- Mn4FeAl5 [P4/mmm]: r²SCAN formation energy -0.30 eV per atom
- Nb5Pd4P4 [I4/m]: GGA-PBEsol magnetic moment 0.00 μB per atom
- SiP2O7 [P21/c]: r2SCAN+rVV10 bulk modulus 193 GPa
- CuHgTe2 [I-42d], (2 1 1) surface plane: r2SCAN+rVV10 surface energy 0.42 J/m²
- LiScO2 [R-3m]: r²SCAN formation energy -3.20 eV per atom
- MnPd5 [Cmmm], (1 5 1) surface plane: r²SCAN surface energy 1.69 J/m²
- Ag2GaBS4 [I-4]: r²SCAN bulk modulus 80 GPa
- Mg3FeO4 [Pm-3m]: the RPA on the spins' coupling (on r2SCAN+U's orbitals) lead of parallel spins by the RPA -75 meV per magnetic atom, coupling across one anion by the RPA -12.5 meV
- SrMg2Ga2N4 [Cm]: AFQMC on cohesion (with the RPA's size correction) cohesive energy by AFQMC 4.17 eV per atom, share of the cohesive energy that comes from correlation 46.4 %
- Mg2C3 [C2/m]: r²SCAN volume 10.8 Å³ per atom
- Dy2Mo2O7 [Fd-3m], u: 3.4, double counting: following, bands: pbesol, kelvin: 600: PBEsol+DMFT at 600 K with U = 3.4 eV (remark: 4f levels left out) magnetic ions' share of the states at the poorer edge of the gap by DMFT, taken as 0 if there is no gap or a wide band sets it 0.00 %
- Ti2ZnGe3 [Amm2], (1 1 1) surface plane: r²SCAN surface energy 1.34 J/m²
- BaRuO4 [I41/a]: r²SCAN calculated band gap 1.01 eV
- AgZn2GaS4 [Pmn21], (1 1 0) surface plane: r²SCAN surface energy 0.37 J/m²
- Au2O3 [Fdd2], (1 1 1) surface plane: r²SCAN (remark: may be polar) surface energy 0.89 J/m²
- MnP4O12 [Pbcn]: r2SCAN+U formation energy -2.22 eV per atom
- CaCdZn2Te4 [I-42m]: r2SCAN+rVV10 shear modulus 9 GPa, Young's modulus 26.4 GPa
- K2AgF4 [Cmce], (010) surface: r²SCAN surface energy 0.24 J/m²
- Bi3Sb2Te2 [C2/m]: the RPA on the volume (on r2SCAN's orbitals) volume by the RPA 34.18 Å³ per atom
- Ti4Ni4Si7 [I4/mmm]: r2SCAN+DMFT at 600 K with a fixed double counting, paramagnetic paramagnet's gap by DMFT 0.0 eV, mass enhancement by DMFT 1.14, electronic heat capacity coefficient γ by DMFT, per formula unit 15.5 mJ/(mol K²), largest instantaneous local moment along one axis by DMFT 1.61 μB, paramagnet's largest lasting local moment along one axis by DMFT 0.11 μB
- zinc-blende ZnS: G0W0@HSE06 least direct gap by G0W0 from HSE06 4.04 eV, excess of the least direct gap over the band gap by G0W0 from HSE06 0.00 eV; vs measured: band gap 3.66 eV (zincblende, 300 K)
- Li3AgSe2 [Ibam]: r²SCAN shear modulus 18 GPa, Young's modulus 46 GPa
- Zn5TeSe4 [I-4]: r2SCAN+rVV10 calculated band gap 1.81 eV
- ZnCo2O3(O2) [C2/m]: r²SCAN calculated least direct gap 1.55 eV
- Cu3AsTe4 [I-42m]: r2SCAN+rVV10 density 6.18 g/cm³, energy above competing phases 13 meV/atom, cohesive energy 3.22 eV/atom, states at Fermi level 0.28 per eV per atom
- CaSc2H7 [I4/mmm]: r²SCAN volume 9.1 Å³ per atom
- TlSe-type TlInSe2: the RPA on the volume (on r2SCAN's orbitals) volume by the RPA 27.87 Å³ per atom; vs measured: volume 27.90 Å³/atom (diffraction)
- ErAlO3 perovskite: HSE density 8.07 g/cm³, energy above competing phases 6 meV/atom
- Cu2VO5 [Pnnm]: r2SCAN+U gain of a spin spiral over the lowest collinear order 0.0 meV per magnetic atom, angle from collinear of the spiral's nearest spins that turn 0.00 °, twist of the spin spiral 0 ° per nm
- kagome Fe3Sn2: r2SCAN+rVV10 density 8.34 g/cm³, energy above competing phases 42 meV/atom, cohesive energy 4.30 eV/atom, states at Fermi level 0.57 per eV per atom
- VNi [P4/mmm], u: 7.8, double counting: fixed, bands: pbesol, kelvin: 600: PBEsol+DMFT at 600 K with U = 7.8 eV and a fixed double counting magnetic ions' share of the states at the poorer edge of the gap by DMFT, taken as 0 if there is no gap or a wide band sets it 0.00 %
- V2Cr2C3 [C2/m]: r²SCAN formation energy -0.31 eV per atom